{"compound": "CuTa4C", "space_group": "Cm, monoclinic", "method": "r²SCAN", "formation energy [eV/atom]": -0.3}
{"compound": "bobierrite (Mg3(PO4)2·8H2O)", "method": "G0W0 with the Bethe-Salpeter equation (from r²SCAN)", "calculated G0W0+BSE optical gap [eV]": 7.86, "G0W0-BSE energy of the first direct exciton [eV]": 7.86, "calculated excitonic binding energy entering the optical bandgap [eV]": 0.94}
{"compound": "TlCu3Ti2Te5", "space_group": "Cmcm", "method": "r²SCAN", "formation energy [eV/atom]": -0.4}
{"compound": "AgFe5Se2", "space_group": "P4mm, tetragonal", "method": "r²SCAN+rVV10", "volumetric mass density [g/cm3]": 6.52, "E_compound − E_competing phases [meV per atom]": 121, "E_coh [eV/atom]": 4.22, "N(E_F) [per eV per atom]": 0.58}
{"compound": "Pb2ScOsO6", "space_group": "C2/m", "method": "HSE06", "maximum local moment m_max [Bohr magnetons]": 1.37, "saturation magnetization [T]": 0.00, "energy gain of the FM state over the most stable alternative spin configuration [meV per magnetic atom]": -57}
{"compound": "TiSr2GeO6", "space_group": "I4_1/amd, tetragonal", "method": "HSE06", "calculated direct gap E_g^dir [eV]": 3.98, "calculated band gap with SOC [eV]": 3.96}
{"compound": "α-Bi5O7I", "system": "(001) surface plane", "method": "r²SCAN+D4", "E_vac − E_VBM [eV]": 5.6}
{"compound": "Cu2NiIn", "space_group": "C2/m", "method": "r²SCAN", "volume per atom [A^3/atom]": 14}
{"compound": "ZrFe4Si2", "space_group": "P42/mnm", "expt.": "density 6.63 g/cm³", "method": "PBEsol", "volumetric mass density [g/cm3]": 7.12, "E_compound − E_competing phases [meV per atom]": 17, "N(E_F) [per eV per atom]": 0.53}
{"compound": "Cu2NbHf", "space_group": "P4mm, tetragonal", "method": "r²SCAN", "formation energy [eV/atom]": -0.1}
{"compound": "Sc2NiNa2O5", "space_group": "R3m, rhombohedral", "method": "r²SCAN", "incompressibility [GPa]": 122}
{"compound": "CoBr2", "space_group": "Pna21", "expt.": "CoBr2 (P-3m1): band gap 3.0 eV (film, 1 layer, scanning tunnelling spectroscopy); CoBr2 (hexagonal, P-3m1): density 4.909 g/cm³ (298 K)", "method": "HSE06", "calculated direct gap E_g^dir [eV]": 4.11, "volumetric mass density [g/cm3]": 3.67, "E_compound − E_competing phases [meV per atom]": 8}
{"compound": "ReC", "space_group": "P-6m2, hexagonal", "method": "r²SCAN", "volumetric mass density [g/cm3]": 16.49, "E_coh [eV/atom]": 7.39, "N(E_F) [per eV per atom]": 0.362}
{"compound": "La2CaTe4", "space_group": "I-42d, tetragonal", "method": "an optimally tuned hybrid with spin-orbit coupling", "calculated electronic band gap [eV]": 1.8}
{"compound": "BiSc2Te", "space_group": "P6_3/mmc, hexagonal", "method": "r²SCAN", "formation energy [eV/atom]": -1.1}
{"compound": "FeVO4", "space_group": "Cmcm", "method": "HSE06", "net spin moment [μB/atom]": 0.0}
{"compound": "BaLa2Ga2As4", "space_group": "Pc", "method": "r²SCAN", "volumetric mass density [g/cm3]": 5.65, "E_compound − E_competing phases [meV per atom]": 17, "E_coh [eV/atom]": 4.26}
{"compound": "VMg2O3", "space_group": "C2/m, monoclinic", "method": "r²SCAN+U", "volumetric mass density [g/cm3]": 4.27, "E_compound − E_competing phases [meV per atom]": 4}
{"compound": "Mn11Nb2Hf6", "space_group": "P-6m2, hexagonal", "method": "r²SCAN", "incompressibility [GPa]": 97}
{"compound": "MnZr2B6", "space_group": "Pbam, orthorhombic", "method": "r²SCAN", "net spin moment [μB/atom]": 0.0}
{"compound": "SrTi2H6", "space_group": "Cmcm", "method": "r²SCAN", "volumetric mass density [g/cm3]": 2.38, "E_compound − E_competing phases [meV per atom]": 273, "E_coh [eV/atom]": 3.11}
{"compound": "CuPd4Ni4", "space_group": "I4mm, tetragonal", "method": "r²SCAN+DMFT at 600 K with a fixed double counting, paramagnetic", "calculated paramagnetic-phase band gap from dynamical mean-field theory [eV]": 0.0, "largest equal-time local moment ⟨m_z²⟩^(1/2) from dynamical mean-field theory (DMFT) [Bohr magnetons]": 1.05, "largest long-lived local moment along one axis in paramagnetic DMFT [Bohr magnetons]": 0.70}
{"compound": "Mn3GeC", "space_group": "Pm-3m, cubic", "system": "ISPIN = 1", "method": "r²SCAN", "volumetric mass density [g/cm3]": 7.89, "E_coh [eV/atom]": 3.92, "N(E_F) [per eV per atom]": 1.704}
{"compound": "CoFe3CeGe", "space_group": "P3m1, trigonal", "method": "r²SCAN+rVV10", "net spin moment [μB/atom]": 0.0}
{"compound": "Fe3BiO6", "space_group": "Pm, monoclinic", "method": "r²SCAN+U+rVV10", "maximum local moment m_max [Bohr magnetons]": 3.97, "saturation magnetization [T]": 0.00, "energy gain of the FM state over the most stable alternative spin configuration [meV per magnetic atom]": -207}
{"compound": "Bi2Sb2Se3", "space_group": "R-3m, rhombohedral", "method": "G0W0 from HSE06 with spin-orbit coupling", "E_inv (G0W0, negative for inverted bands) [eV]": -1.07, "G0W0 class margin [eV]": 0.85, "lasting inversion energy from one-shot GW [eV]": -0.85}
{"compound": "IrMnHf2", "space_group": "Fm-3m, cubic", "system": "double counting: fixed, bands: r2scan, kelvin: 600", "method": "r²SCAN+DMFT at 600 K with a fixed double counting, paramagnetic", "calculated paramagnetic-phase band gap from dynamical mean-field theory [eV]": 0.0, "DMFT quasiparticle mass enhancement m*/m_b": 1.08, "DMFT electronic specific heat coefficient per formula unit [mJ/(mol K²)]": 1.6, "long-time local moment from DMFT [Bohr magnetons]": 0.06, "largest equal-time local moment ⟨m_z²⟩^(1/2) from dynamical mean-field theory (DMFT) [Bohr magnetons]": 1.58}
{"compound": "MoNbBaKO6", "space_group": "Fddd, orthorhombic", "method": "r²SCAN", "net spin moment [μB/atom]": 0.0}
{"compound": "Mn8Ge", "space_group": "I4/mmm, tetragonal", "system": "(211) surface plane", "method": "r²SCAN", "surface energy γ [J m⁻²]": 1.7}
{"compound": "RuNF2", "space_group": "C2/c, monoclinic", "method": "r²SCAN+rVV10", "remark": "the magnetic order is undecided", "net spin moment [μB/atom]": 0.1}
{"compound": "Ti3Mo", "space_group": "Pm-3n", "method": "r²SCAN", "net spin moment [μB/atom]": 0.5}
{"compound": "Be3N2", "space_group": "Cmc2_1, orthorhombic", "expt.": "Be3N2 (Ia-3): volume 6.75 Å³/atom (diffraction)", "method": "r²SCANh", "volume per atom [A^3/atom]": 10}